* Tl2Ag3InTe4 (space group P-3m1, no. 164): r2SCAN+rVV10 V/N 30.2 Å^3/atom
* CsTiTe2 (space group C2/c, no. 15): r2SCAN meta-GGA V/N 42.8 Å^3/atom
* LaB6 (space group Pm-3m): DFT (PBE) V/N 10.2 Å^3/atom [measured: volume 10.26 Å³/atom (diffraction)]
* ordered Ba0.5Ca0.5Fe2O4 (space group P-31m, no. 162): r2SCAN+U total magnetic moment per atom 0.00 μB per atom
* NaCo3S5 (space group Cmcm, no. 63): r2SCAN meta-GGA max. atomic moment 0.68 μ_B, magnetization 0.00 T, spin polarization ratio at the Fermi energy (absolute value) 0.0 %, FM stabilisation energy against the most favourable competing order -12 meV per magnetic atom
* RbMn2CrO6 (space group C2/m, no. 12): r2SCAN meta-GGA total magnetic moment per atom 0.00 μB per atom
* LiTlSr2O4 (space group I4/mmm): r2SCAN meta-GGA total magnetic moment per atom 0.00 μB per atom
* TlLaHf2S6 (space group Pmc21): r2SCAN+rVV10 V/N 23.2 Å^3/atom
* NaLaO2 (space group I41/amd): DD-r2SCANH with spin-orbit coupling theoretical electronic band gap 5.87 eV
* Li7Sm2Os (space group P4/mmm, no. 123): r2SCAN meta-GGA (remark: 4f moments left out) total magnetic moment per atom 0.00 μB per atom
* AgIrF6 (space group P42/mcm, no. 132): DFT (PBE) theoretical electronic band gap 0.00 eV
* InBi (space group P4/nmm): r2SCAN+rVV10 total magnetic moment per atom 0.00 μB per atom
* SrTa2O6 (space group C2/c, no. 15): r2SCAN+rVV10 V/N 12.1 Å^3/atom [measured: SrTa2O6 (Pnma): volume 13.12 Å³/atom (diffraction)]
* CoRhF6 (space group P-1): r2SCAN+U (remark: the magnetic order is undecided) max. atomic moment 2.71 μ_B, magnetization 0.48 T, FM stabilisation energy against the most favourable competing order -0.1 meV per magnetic atom
* HoHSe (space group P-6m2, no. 187): HSE06 hybrid DFT (remark: 4f levels left out) theoretical electronic band gap 2.29 eV
* CrCoB2 (space group Amm2): DFT (PBEsol) V/N 7.9 Å^3/atom
* CeMn2Si2 (space group I4/mmm): r2SCAN meta-GGA max. atomic moment 3.40 μ_B, spin polarization ratio at the Fermi energy (absolute value) 0.0 %
* NpH3 (space group P63/mmc, no. 194): r2SCAN meta-GGA max. atomic moment 3.04 μ_B, magnetization 0.00 T, FM stabilisation energy against the most favourable competing order -31 meV per magnetic atom
* NaAgF4 (space group C2/m, no. 12): r2SCAN meta-GGA ΔHf -1.86 eV atom⁻¹
* Ca3As2 (space group P-3m1): r2SCAN+rVV10 V/N 28.0 Å^3/atom
* Rb3NiO3 (space group Amm2, no. 38): r2SCAN meta-GGA max. atomic moment 1.68 μ_B, magnetization 0.00 T, FM stabilisation energy against the most favourable competing order -7 meV per magnetic atom
* InHf2SbO8 (space group P2): r2SCANh total magnetic moment per atom 0.00 μB per atom
* LiV4O4F (space group P21/m): r2SCAN+rVV10 V/N 9.4 Å^3/atom
* TmMg5Tl3 (space group Fmm2, no. 42): r2SCAN meta-GGA V/N 23.9 Å^3/atom
* RbBe2(BO3)F2 (space group R32): HSE06 hybrid DFT theoretical electronic band gap 7.73 eV [measured: optical gap 8.18 eV (UV absorption edge)]
* NiV2S4 (space group C2/m, no. 12), treated as non-magnetic: r2SCAN meta-GGA ΔHf -0.94 eV atom⁻¹
* ordered Ba0.5Sr0.5Te (space group R-3m, no. 166): DFT (PBE) V/N 40.9 Å^3/atom
* CsKAu2S4 (space group P4/mbm): HSE06 hybrid DFT theoretical direct band gap 2.48 eV
* MgGa2S4 (space group I-4, no. 82): r2SCAN+rVV10 theoretical electronic band gap 3.38 eV
* rock-salt MnTe (space group Fm-3m): r2SCAN+rVV10 FM stabilisation energy against the most favourable competing order -84.7 meV per magnetic atom
* CsCrI3 (space group C2/c, no. 15): r2SCAN+rVV10 ΔHf -1.09 eV atom⁻¹
* Ca3Rh8B6 (space group Fmmm, no. 69): r2SCAN meta-GGA ΔHf -0.70 eV atom⁻¹